Calculations on LuYAl2O6 in P4/mmm, no. 123 (under 3 GPa) with PBEsol yield a unit cell dimension a of 3.658 Å, a c of 7.315 Å, a theoretical density of 7.021 g cm⁻³, a nearest-neighbor distance averaged over all atoms of 1.979 Å, a shortest O–neighbor distance in the first coordination shell of 1.823 Å and a maximum first-shell O–neighbour separation r$_{max}$ of 1.835 Å. With LDA, we obtain for face-centered cubic Ir a theoretical density of 22.83 g cm⁻³, a nearest-neighbor distance averaged over all atoms of 2.704 Å, a unit cell dimension a of 3.824 Å and an average distance from the Ir site to its 12 nearest neighbors of 2.704 Å. As measured, it has a density of 22.5 g/cm³ (cubic) and a = 3.839 Å (fcc, synthetic). Calculations on the cesium zinc sulfide Cs$_{2}$ZnS$_{2}$ in Ibam (biaxially strained by +3% in the (001) plane) with HSE06@PBE yield a calculated energy gap of 3.88 eV. Calculations on In$_{2}$TeS in Fmmm (biaxially strained by +2% in the (010) plane) with SevenNet-l3i5 (machine-learned potential) yield an average volume per atom of 31.4 Å^3/atom. With PBEsol, we obtain for intermetallic Pd$_{3}$Fe in Pm$\bar{3}$m (with the lattice vectors of Ni$_{3}$Fe) a N(E) within ~0.2 eV of E$_{F}$ of 0.984 states/eV per atom, an average electron speed at the Fermi level of 3.073 10⁵ m/s, a spin polarization P close to the Fermi level of -51.87 %, a G$_{VRH}$ of 203.2 GPa, a Hill Young's modulus E$_{H}$ of 554.5 GPa and an elastic stiffness coefficient c$_{11}$ of 827.3 GPa. With r2SCAN, we obtain for intermetallic MoNi in P4/mmm (biaxially strained by -0.8% in the (001) plane) a wavenumber of the lowest-lying optical phonon at the Brillouin zone centre (negative if imaginary) of 182.7 cm-1. Calculations on a 2D slab of RuPO$_{3}$ with PBEsol yield a magnetization M of 0.18 Bohr magnetons per atom. With SevenNet-0 (machine-learned potential), we obtain for intermetallic Au$_{2}$Pb in Fd$\bar{3}$m (biaxially strained by +3.6% in the (110) plane) (remark: without LO-TO splitting) a top zone-centre optical mode of 151 cm-1. With PBE, we obtain for arsenopyrite-type CoSb$_{2}$ (uniaxial [100] strain of -0.5%) a unit cell dimension a of 6.498 Å, a b lattice parameter of 6.416 Å, a c of 6.563 Å, a theoretical density of 8.223 g cm⁻³, a nearest-neighbor distance averaged over all atoms of 2.537 Å and a shortest Co–neighbor distance in the first coordination shell of 2.513 Å. Experimentally, CoSb2 (P21/c) has a = 6.508, b = 6.388, c = 6.543 Å (powder, on the paper's own axes). Experimentally, unstrained CoSb2 (P21/c) has a density of 8.34 g/cm³ (300 K). With r2SCAN, we obtain for a 2D slab of tin bismuth niobium oxide Sn$_{2}$BiNbO$_{6}$ a calculated minimum direct band gap of 3.128 eV. With PET-OMat-S (machine-learned potential), we obtain for Hg$_{3}$Zn$_{3}$TeS$_{2}$Se$_{3}$ in P31m a G$_{VRH}$ of 19.56 GPa, a Hill Young's modulus E$_{H}$ of 51.67 GPa, an elastic stiffness coefficient c$_{11}$ of 72.65 GPa, an elastic stiffness coefficient c$_{12}$ of 37.55 GPa, an elastic stiffness coefficient c$_{13}$ of 29.10 GPa and an elastic stiffness coefficient c$_{33}$ of 97.30 GPa. With PET-OMAD-S (machine-learned potential), we obtain for ZrTi$_{3}$Si$_{3}$Ge in Pm an average volume per atom of 15.5 Å^3/atom. With PBE, we obtain for the calcium barium oxide CaBa$_{3}$O$_{8}$ in R$\bar{3}$ an electron effective mass m* of 0.71 m_e. With SevenNet-0 (machine-learned potential), we obtain for Cd$_{3}$BN$_{3}$ in P4/mmm a G$_{VRH}$ of 26.64 GPa, a Hill Young's modulus E$_{H}$ of 73.46 GPa, an elastic stiffness coefficient c$_{11}$ of 171.7 GPa, an elastic stiffness coefficient c$_{12}$ of 67.94 GPa, an elastic stiffness coefficient c$_{13}$ of 65.70 GPa and an elastic stiffness coefficient c$_{33}$ of 166.4 GPa. With PBEsol, we obtain for intermetallic WGa$_{3}$ in I4/mmm (remark: doubtful: the cell is unstable against strain in DFT) an elastic stiffness coefficient c$_{11}$ of 151.7 GPa, an elastic stiffness coefficient c$_{12}$ of 207.0 GPa, an elastic stiffness coefficient c$_{13}$ of 109.0 GPa, an elastic stiffness coefficient c$_{33}$ of 251.0 GPa and an elastic stiffness coefficient c$_{44}$ of 58.43 GPa. Calculations on simple cubic Bi with PW91 (remark: doubtful) yield a N(E) within ~0.4 eV of E$_{F}$ of 0.638 states/eV per atom. With PBE, we obtain for TaNbN2 in Pmm2 (+2% biaxial strain in the (010) plane, other dimensions held) a calculated energy gap of 0.00 eV. With PBEsol, we obtain for Hf6NbC4N3 in R3m (+2% biaxial strain in the (11-20) plane, other dimensions held) a calculated energy gap of 0.00 eV. Calculations on the indium oxide In$_{4}$O$_{3}$ in P2$_{1}$/m with LDA yield a N(E) within ~0.4 eV of E$_{F}$ of 0.078 states/eV per atom. Calculations on Ga$_{4}$P$_{3}$Sb in Amm2 (uniaxial [100] strain of +1%) with PBE yield a unit cell dimension a of 4.054 Å, a b lattice parameter of 8.049 Å, a c of 11.35 Å, a theoretical density of 4.427 g cm⁻³, a nearest-neighbor distance averaged over all atoms of 2.423 Å and a shortest P–neighbor distance in the first coordination shell of 2.370 Å. With GFN1-xTB (tight binding), we obtain for rutile TiO$_{2}$ in P4$_{2}$/mnm (at a pressure of 6 GPa) an electron effective mass m* of 1.07 m_e. Experimentally, TiO2 (anatase, I41/amd) at ambient pressure has an electron mass of 1 m_e (approximate). With PBE, we obtain for NiAs-type FeTe an average volume per atom of 18.5 Å^3/atom. In the lab, it shows a volume of 17.67 Å³/atom (diffraction). With rev-vdW-DF2, we obtain for W$_{2}$V$_{2}$S$_{7}$Se in Pm a N(E) within ~0.4 eV of E$_{F}$ of 0.453 states/eV per atom. With PBE, we obtain for the zirconium cobalt germanide ZrCoGe in Pnma a calculated E$_{g}$ sampled on the k-grid (possibly larger than the full-zone gap, set to 0 when less than 0.1 eV) of 0.00 eV. With PET-MAD-S 1.6 (machine-learned potential), we obtain for intermetallic TaNiAl$_{2}$ in I$\bar{4}$m2 an average volume per atom of 14.4 Å^3/atom. With PBEsol, we obtain for the niobium selenide Nb$_{2}$Se$_{5}$ in Pbam (at a pressure of 2 GPa) a theoretical density of 5.220 g cm⁻³, a nearest-neighbor distance averaged over all atoms of 2.444 Å and a minimum nearest-neighbour distance for Nb of 2.432 Å. With r2SCAN, we obtain for RuAl2 in Fddd a maximum first-shell Ru–neighbour separation r$_{max}$ of 2.718 Å. With HSE06@PBE, we obtain for sphalerite (ZnS) (uniaxial [111] strain of +2%) a calculated energy gap of 3.28 eV. Measurements on unstrained ZnS (zincblende, F-43m) find a band gap of 3.66 eV (300 K, direct). With BLYP, we obtain for SrSc2NbO6 in R32 a calculated energy gap of 0.00 eV. With PBEsol, we obtain for HfZr3Nb2N6 in P3m1 (+1% biaxial strain in the (0001) plane, other dimensions held) a N(E) within ~0.4 eV of E$_{F}$ of 0.381 states/eV per atom and a mean in-plane stress (negative in compression) of 6.324 GPa. Calculations on the calcium barium titanium oxide CaBaTi$_{2}$O$_{6}$ in P4/mmm with r2SCAN (remark: doubtful) yield a m$_{h}$* (harmonic average over directions) of 1.194 m_e. Calculations on Ga$_{4}$TeSe$_{3}$ in P3m1 with GLLB-SC yield an electron effective mass m* of 0.11 m_e.